When bulk C (diamond, Fd-3m) is measured, the band gap is 5.4 eV (300 K). Within r2SCAN, the (111) surface of C (space group Fd-3m) (22.6 Å film, hydrogen-capped) is found to have a calculated energy band gap of 2.97 eV.
In the lab, bulk ZrO2 (phase not stated) shows a band gap of 5.7 eV (approximate). rutile-type zirconia(100) (12.3 Å film) was studied in PBEsol, where its calculated energy band gap equals 3.59 eV.
trigonal Mg₂CdAg₃ (space group P-3m1, no. 164) was studied in PBE, where its (ρλ)_ab equals 10.37 10⁻¹⁶ Ω m², its ρλ figure of merit for c-axis transport equals 10.38 10⁻¹⁶ Ω m² and its mixing enthalpy with respect to Pm-3m MgAg and Pm-3m CdAg equals -13.20 meV/atom.
tetragonal PdNiGe(100) (space group P4/nmm, no. 129) (7.3 Å film) was studied in PBE, where its workfunction equals 4.57 eV.
A neutral Va_{Si} center (site 1 of 2) in monoclinic GeSi₂N₄ (space group P2₁/m, no. 11) (28-atom cell) was studied in PBEsol, where its mean outward displacement of first-shell atoms from the defect site equals 0.098 angstrom and its maximum host-atom displacement equals 0.158 angstrom.
Within LDA, tetragonal ordered PbTe₀.₅S₀.₅(110) (space group P4/mmm, no. 123) (9.4 Å film) (remark: doubtful: it includes the strain energy of another functional's geometry) is found to have an E_surf of 0.31 J/m².
N substituting for O in rutile HfO2 (space group P42/mnm) (1 in 16) was studied in PBE, where its energy of substitution equals 5.36 eV.
Within EAM (force field), trigonal NiCuAl(11-20) (space group P3m1, no. 156) (8.0 Å film) is found to have an E_surf of 1.49 J/m².
Within r2SCAN, α-yttrium trialuminide(0001) (9.1 Å film) is found to have a workfunction of 3.87 eV.
Experimentally, SrTiO3 (Pm-3m) has a bulk modulus of 177 GPa (cubic perovskite, resonant ultrasound spectroscopy). tausonite (strontium titanate) was studied in LDA, where its bulk modulus B equals 204 GPa.
Experimentally, Cu (Fm-3m) has a mean surface energy of 1.65 J/m². The (111) surface of Cu (space group Fm-3m) (8.3 Å film) was studied in PW91 (remark: doubtful: it includes the strain energy of another functional's geometry), where its E_surf equals 1.29 J/m².
Within PBEsol, the (11-20) surface of NbSiC2 (space group R3m) (8.0 Å film) is found to have a mean nearest-neighbour (NN) spacing of 1.902 angstrom, a distance between the top and bottom atomic planes of the slab of 6.495 angstrom and a minimum nearest-neighbour distance of 1.811 angstrom.